Calculated properties

| Formula | Space group | System | Method | Remark | Result | measured |
|---|---|---|---|---|---|---|
| trigonal Cu1 In1 Ni1 | P3m1 | - | GGA-PBEsol | - | E_form -0.03 eV/atom | - |
| rhombohedral Ga1 Te1 | R3m | - | r2SCAN+D4 | - | calculated lowest direct band-gap energy E_dir 0.883 eV | Ga1 Te1 (P63/mmc): smallest direct gap = 1.45 eV (film, optical transmission) |
| tetragonal Ge2 Mg2 Se1 Te3 | P4/mmm | - | PET-OMat-S (machine-learned potential) | without LO-TO splitting | maximum zone-center phonon frequency (no LO-TO splitting) 236 cm^-1 | - |
| VTeF2 | P4/mmm | - | r2SCAN+rVV10 | not the ground state; doubtful | volume per atom 20.4 A^3/atom | - |
| CoNi2Si6 | Immm | +1.5% biaxial strain in the (001) plane, other dimensions held | RPBE | - | DOS at the Fermi level 0.157 states/eV per atom | - |
| BaNi2PAs | P4mm | -0.8% uniaxial strain along [110] | GGA-PBE | - | lattice parameter along the a axis 3.957 Å; length of lattice vector c 6.208 Å; ρ 6.162 g/cm³; nearest-neighbor distance averaged over all atoms 2.516 Å; shortest Ba nearest-neighbour distance 3.313 Å; distance from barium to the furthest atom in its first coordination sphere 3.957 Å | - |
| tetragonal Ba3 Hf1 O9 Sn2 | P4/mmm | - | r²SCAN | - | directional harmonic mean hole mass ⟨1/mh*⟩⁻¹ 1.568 m_0 | - |
| monoclinic Fe1 Na1 P2 S7 | C2 | - | GGA-PBEsol | doubtful: it includes the strain energy of another functional's geometry | E_form -0.41 eV/atom | - |
| orthorhombic As4 Cd2 Sb1 Ta1 | Pmm2 | - | revTPSS | - | volume per atom 28.2 A^3/atom | - |
| V3Co | Pm-3n | - | GGA-PBEsol | doubtful | N(E) within ~0.2 eV of EF 0.760 states/eV per atom | - |
| orthorhombic Mo5 Ta1 | Cmmm | +2% biaxial strain in (001), no Poisson relaxation | GGA-PBE | - | mean in-plane stress (negative in compression) 10.79 GPa | - |
| trigonal Hf2 S1 Se5 Zr1 | P3m1 | (0001) biaxial strain, ε = -1.6% | MACE-MPA-0+D3(BJ) (machine-learned potential) | without LO-TO splitting | maximum zone-center phonon frequency (no LO-TO splitting) 314 cm^-1 | - |
| zinc-blende CdSe | F-43m | - | DFT-LDA | - | volume per atom 27.0 A^3/atom | CdSe (P63mc): volume = 28.05 Å³/atom (diffraction) |
| trigonal Cu2 In1 O4 Sc1 | P312 | - | GGA-PBEsol | - | effective mass of electrons 0.62 m_0 | - |
| hexagonal Mo1 N2 Ti1 | P-6m2 | uniaxial strain ε = +1.2% along [1-100] | PET-OMat-S (machine-learned potential) | - | strain energy 1.706 meV atom⁻¹; uniaxial stress (tension positive) 4.776 GPa | - |
| tetragonal Co6 Ta1 Ti1 | P4/mmm | uniaxial strain ε = +2.4% along [100] | GGA-PBEsol | - | N(E) within ~0.2 eV of EF 1.071 states/eV per atom | - |
| monoclinic Al2 Au2 K1 Sr1 | Cm | - | GGA-PBE | - | ρ 6.315 g/cm³; nearest-neighbor distance averaged over all atoms 2.826 Å; lattice parameter along the a axis 10.95 Å; length of lattice vector b 4.943 Å; length of lattice vector c 7.709 Å; β angle of the conventional unit cell 133.6 deg | - |
| cubic Cd1 Cl6 Cs2 Hg1 | Fm-3m | - | HSE06@PBE | - | calculated band gap 1.68 eV | - |
| cubic LaAlO3 | Pm-3m | - | GW (G₀W₀@PBE) | - | calculated band gap 4.83 eV | LaAlO3 (perovskite): band gap = 5.6 eV (d-state bandgap) |
| Sr2ZrSnO6 | Pmm2 | - | HSE06@PBE | - | calculated lowest direct band-gap energy E_dir 4.760 eV | - |
| cubic perovskite PbSnO3 | Pm-3m | at 2.5 GPa | GW (G₀W₀@PBE) | - | calculated band gap 2.85 eV | PbSnO3 (Fd-3m) at ambient pressure: band gap = 2.8 eV (powder, UV-vis diffuse reflectance) |
| Au2BiSn | P-6m2 | - | GGA-PBEsol | - | ρ 12.52 g/cm³; nearest-neighbor distance averaged over all atoms 2.824 Å; lattice parameter along the a axis 4.464 Å; length of lattice vector c 5.546 Å; average distance from the Bi site to its 6 nearest neighbors 2.939 Å | - |
| MoTe2 | P21/m | - | PBE+D3(BJ) | - | N(E) within ~0.4 eV of EF 0.367 states/eV per atom | - |
| monoclinic Hg2 Se3 Te1 Zn2 | Pm | - | GGA-PBEsol | - | calculated band gap 0.00 eV | - |